Simulation summary

## AlGa3S4Br4 [Cm, no. 8]
DSH results
theoretical band-gap energy: 4.64 eV

## GaBPAs [Pmm2]
HSE results
theoretical minimum direct energy gap: 1.114 eV

## Co2B (dicobalt boride) [I4/mcm, no. 140], under uniaxial strain of +0.5% in the [110] direction
GGA-PBEsol results
volume: 8.4 Å³ per atom
measured: unstrained Co2B (I4/mcm): volume 8.85 Å³/atom (diffraction)

## Cd2SeTe, free-standing 2D crystal
sX-LDA results
theoretical band-gap energy: 0.00 eV